Calculated properties

Formula, Space group, experimental value, Theory, Result
Tl₂MnUCl₈, P2/m, -, r²SCAN+U+rVV10, mh* along [101̄] 6.9 mₑ; effective hole mass parallel to b 14 mₑ; mh* at 10° from [101] 29 mₑ
Nd₂Mn₃Cu₉As₇, P6̄, -, r2SCAN meta-GGA, average net Bader charge per Nd atom 1.61 e; average net Bader charge per Mn atom 0.95 e; average net Bader charge per Cu atom 0.12 e; average net Bader charge per As atom -1.02 e
double perovskite Ca₂InSbO₆, -, "band gap = 4.5 eV (powder, diffuse reflectance)", HSE06 hybrid DFT, computed direct band gap 4.19 eV; computed Eg (with SOC) 4.10 eV; computed direct band gap with SOC 4.19 eV
Zr₃Cu₂Zn, Cmmm, -, r2SCAN meta-GGA, principal component of the electric field gradient at the copper site -0.85 ×10²¹ V/m²; asymmetry parameter of the electric field gradient at Cu 0.03; Cu quadrupolar coupling constant CQ (absolute value) 4.50 MHz; highest zero-field quadrupole resonance frequency of the Cu nuclei 2.25 MHz; principal component of the electric field gradient at the zinc site -0.18 ×10²¹ V/m²; asymmetry parameter of the electric field gradient at Zn 0.50